DFT results

With PBEsol, we obtain for Sc4Ba3O9 (#148) a mean atomic volume of 14 Å³/atom.

With r2SCAN, we obtain for ordered In0.5Ga0.5Se0.25S0.75 (#6) a mean atomic volume of 29 Å³/atom.

With PET-OMAD-S (machine-learned potential), we obtain for TaSrP2O8 (#12) (biaxial ε∥ = +2%, (001) plane) a mean atomic volume of 14 Å³/atom.

With MACE-MPA-0 (machine-learned potential), we obtain for Au2HfYGe2 (#164) a mean atomic volume of 20 Å³/atom.

With r2SCAN, we obtain for TiCoO3 (#148) a mean atomic volume of 10 Å³/atom. As measured, TiCoO3 (R-3) has a volume of 10.27 Å³/atom (diffraction).

With LDA, we obtain for NiRh2MgC (#123) (biaxial ε∥ = -2.4%, (110) plane) a mean atomic volume of 12 Å³/atom.

With HSE06, we obtain for NiB4 (R-3m) a mean atomic volume of 7 Å³/atom.

With HSE06+D3(BJ), we obtain for SbAsTe3 (#8) a mean atomic volume of 29 Å³/atom.

Calculations on Al2InCu3 (#123) with optB88-vdW (remark: doubtful: it relaxed to a cell whose proportions differ from the given one's by over 8%) yield a mean atomic volume of 15 Å³/atom.

With LDA, we obtain for ordered Ga0.75In0.25As0.25Sb0.5P0.25 (#6) a mean atomic volume of 25 Å³/atom.

With HISS, we obtain for SnSc2 (#194) a mean atomic volume of 22 Å³/atom.

With HSE06, we obtain for LaIrGe2Sn (I4mm) a mean atomic volume of 22 Å³/atom.

With vdW-DF-cx, we obtain for Cu2GeS3 (#44) (uniaxial [010] strain of -0.75%) a mean atomic volume of 19 Å³/atom.

With r2SCAN+rVV10, we obtain for Zn3Al (I4/mmm) a mean atomic volume of 15 Å³/atom.

Calculations on HgYCsBr6 (#149) (external pressure of 3 GPa) with PET-OMAD-S+D3(BJ) (machine-learned potential) yield a mean atomic volume of 32 Å³/atom.

With PBEsol, we obtain for GaIn2BSb4 (#25) a mean atomic volume of 28 Å³/atom.

With r2SCAN, we obtain for InAg3Ba2 (#8) a mean atomic volume of 29 Å³/atom.

With PBEsol, we obtain for VW2Ta3 (#123) a mean atomic volume of 16 Å³/atom.

With LDA, we obtain for Al5P3Sb2 (R3m) a mean atomic volume of 23 Å³/atom.

With HSE12+SOC, we obtain for AuMgSrGe2 (#119) a mean atomic volume of 22 Å³/atom.

Calculations on Pd6Ge2S (#189) with r2SCAN yield a mean atomic volume of 15 Å³/atom.

Calculations on Zr2HfS2Se4 (#156) (biaxial ε∥ = +0.75%, (0001) plane) with rVV10 yield a mean atomic volume of 25 Å³/atom.

Calculations on HgTe (#216) (uniaxial [111] strain of +1%) with r2SCAN yield a mean atomic volume of 36 Å³/atom. Experiment gives unstrained HgTe (F-43m) a volume of 33.85 Å³/atom (diffraction).

Calculations on VMg2CaO4 (#65) with PBEsol (remark: not the ground state) yield a mean atomic volume of 10 Å³/atom.

With HSE06, we obtain for epsilon-Ti2N (#136) (biaxial ε∥ = -2%, (110) plane) a mean atomic volume of 12 Å³/atom. As measured, unstrained Ti2N (P42/mnm) has a volume of 12.37 Å³/atom (diffraction).

With PBEsol, we obtain for Zr3ScC (#221) a mean atomic volume of 19 Å³/atom.

Calculations on RbKNaBi (F-43m) with MACE-MPA-0 (machine-learned potential) yield a mean atomic volume of 37 Å³/atom.

Calculations on ordered Sc0.25Ga0.25Al0.5N (#10) with r2SCAN yield a mean atomic volume of 9 Å³/atom.

With HISS, we obtain for ordered ZrTiGe0.5Si0.5 (#99) a mean atomic volume of 18 Å³/atom.

Calculations on SnGeO4 (I-4m2) (at 10 GPa) with rigid-ion Morse (force field) yield a mean atomic volume of 11 Å³/atom.

With LAK, we obtain for Sn2Se (#194) a mean atomic volume of 29 Å³/atom.

With vdW-DF2, we obtain for TiMo3C2Ge2 (#156) a mean atomic volume of 14 Å³/atom.